First-principles data

Compound  Space group  System  measured  Functional  Remark  Result
cubic MoMnFeZn  No. 216  -  -  MACE-MPA-0 (machine-learned potential)  -  formation energy 0.07 eV/atom
rhombohedral Rb3KIn4P4H4  No. 160  -  -  HSE  -  volume 24.7 Å³/atom
tetragonal Mg2HfZrRh2Ga2  No. 115  ordered P-4m2 structure with 100% unlike-atom pairs  -  r²SCAN  -  density of states within about 0.4 eV of the Fermi level 0.423 states/eV per atom
C3H3IN2O3  P21/m  at 3 GPa  -  r2SCAN+D3(BJ)  -  volume 10.9 Å³/atom
cubic V3GaC  No. 221  in the unit cell of Ti3GaC  -  TPSS  -  density of states within about 0.2 eV of the Fermi level 1.029 states/eV per atom; spin polarisation near the Fermi level 18.22 %; largest spin moment on one atom 0.777 μB
trigonal Au3CuIn2  No. 156  -  -  PET-OMat-S (machine-learned potential)  -  bulk modulus 70 GPa
trigonal InGa3Tl4Se8  No. 156  (0001) biaxial strain, ε = +1%  -  r2SCAN+D3(BJ)  -  strain normal to the (0001) plane -0.799 %
cubic BeCu3S4  No. 215  -  -  HSE  -  Poisson's ratio (Hill average) 0.332; longitudinal speed of sound in a polycrystal 5.665 km/s; transverse speed of sound in a polycrystal 2.844 km/s; elastic Debye temperature 372.0 K
tetragonal TiRhPtZn  No. 119  -  -  r²SCAN  -  density of states within about 0.4 eV of the Fermi level 0.536 states/eV per atom
rhombohedral AgNi8In3  No. 160  P = 7.5 GPa  -  PET-OMAD-S (machine-learned potential)  -  volume 12.6 Å³/atom
Ga2SeTe2  Imm2  -  Ga2SeTe2 (defect zincblende with ordered vacancy planes, F-43m): band gap = 1.22 eV (optical transmission and reflectance)  HSE  -  computed band gap 1.97 eV
Pt10SeS7  P1  -  -  r2SCAN+rVV10  -  density of states within about 0.4 eV of the Fermi level 0.289 states/eV per atom
Pd5Sn2  P4/mmm  -  -  r²SCAN  -  computed band gap 0.00 eV
trigonal BaGd2Se3  No. 164  in the unit cell of BaLa2Se3  -  r²SCAN  -  bulk modulus 38 GPa
Ba2OsP2  I4/mmm  at 2 GPa  -  TM  -  volume 28.4 Å³/atom
monoclinic MgHg2S3  No. 8  atomic ordering with Imm2 symmetry  -  r²SCAN  -  volume 24.9 Å³/atom
tetragonal CaB2Se4  No. 87  -  -  HSE  -  volume 22.2 Å³/atom
orthorhombic MgRuCuZn  No. 47  -  -  LAK  -  density of states within about 0.2 eV of the Fermi level 0.400 states/eV per atom; mean Fermi velocity 4.675 10⁵ m/s
Fe7Co2  P-3m1  -  -  LDA  -  computed band gap 0.00 eV
monoclinic Sr12Si3GeO4  No. 6  uniaxial [001] strain of +3%, laterally clamped  -  CAM-B3LYP  -  computed band gap 3.30 eV
rhombohedral RbInS2  No. 166  -  RbInS2 (C2/c): volume = 29.33 Å³/atom (diffraction)  PET-OMat-S (machine-learned potential)  -  volume 26.1 Å³/atom
tetragonal Mn2AlGaN  No. 123  -  -  GGA-PBEsol  doubtful  density of states within about 0.2 eV of the Fermi level 0.706 states/eV per atom
CO2  Cc  -  CO2 (Pa-3): volume = 14.82 Å³/atom (150 K, diffraction)  SevenNet-l3i5 (machine-learned potential)  -  volume 8.2 Å³/atom
tetragonal Ba2AgSbO6  No. 87  -  -  SCAN0  -  computed band gap 3.03 eV